1. tetragonal Pt₂Pd₃ (I4/mmm, No. 139): r2SCAN meta-GGA field gradient Vzz (Pt) -0.67 ×10²¹ V/m², field gradient's asymmetry (Pt) 0.00
2. cubic Si (100) on top of tetragonal Pb₂ZrTiO₆ (100) [perovskite (110)]: r2SCAN+rVV10 work of separation 1.37 J/m², interface dipole 1.97 eV
3. tetragonal Pt₂NiCr (I4/mmm, No. 139): r2SCAN meta-GGA field gradient's asymmetry (Cr) 0.03, field gradient Vzz (Ni) 0.88 ×10²¹ V/m², field gradient's asymmetry (Ni) 0.17
4. tetragonal Ag₂KSbS₄ (I4̄2m, No. 121): revTPSS volume 25.3 Å³ per atom [measured: volume = 25.01 Å³/atom (diffraction)]
5. monoclinic NbTeSe₄ (C2/c, No. 15): r2SCAN+rVV10 daylight through a 10 nm film 33 %
6. monoclinic Al₂SrGeO₆ (C2/c, No. 15), Ni at the Al position, in the growth that favours it most: r2SCAN with HSE06 band edges formation energy with Fermi level at valence band top (charge +1) 0.38 eV, formation energy with Fermi level at valence band top (charge 0) 1.29 eV
7. hexagonal Gd2O3 (P-3m1): r2SCAN + spin-orbit coupling orbital moments (spins along a, Gd) 0.015 μB, orbital moments (spins along [122], Gd) 0.015 μB
8. tetragonal InAuTiZr (P4mm, No. 99), 197Au Mössbauer spectroscopy: r2SCAN meta-GGA quadrupole splitting (Au) -2.40 mm/s, field gradient Vzz (Au) -22.6 ×10²¹ V/m², field gradient's asymmetry (Au) 0.00
9. LiBaP (P63/mmc): r2SCAN + spin-orbit coupling undoped Seebeck coefficient (a, 600 K) -341 μV/K, undoped Seebeck coefficient (c, 600 K) -83 μV/K
10. PtBi₂ deposited on Ge (111): r2SCAN meta-GGA interface energy 0.61 J/m²
11. tetragonal PdIrZr₆ (I4/mmm, No. 139): r2SCAN meta-GGA field gradient Vzz (Ir) -14.8 ×10²¹ V/m², field gradient's asymmetry (Ir) 0.00, quadrupole coupling size (Ir) 292 MHz, highest NQR line (Ir) 146 MHz
12. cubic Tl₃Eu (Pm3̄m, No. 221): r2SCAN+U Neel temperature 28 K, mean field temperature 39 K, Curie Weiss temperature -30 K [measured: Tl3Eu (phase not stated): Néel temperature = 6.5 K (in 6.5 kOe field, magnetic measurements)]
13. monoclinic In₂Pt₂Pd₅ (C2/m, No. 12): r2SCAN meta-GGA field gradient Vzz (Pt) -2.51 ×10²¹ V/m², field gradient's asymmetry (Pt) 0.38
14. Sc5Nb2C5 (C2/m): r2SCAN meta-GGA resistivity times mean free path along worst axis 41.7 ×10⁻¹⁶ Ω m²
15. Nb3Mn (Immm): r2SCAN meta-GGA Curie Weiss temperature 66 K
16. orthorhombic Pt₂Ni₅Nb (Pbam, No. 55): r2SCAN + spin-orbit coupling magnetic anisotropy constant 0.061 MJ/m³, magnetic anisotropy energy 0.013 meV per magnetic atom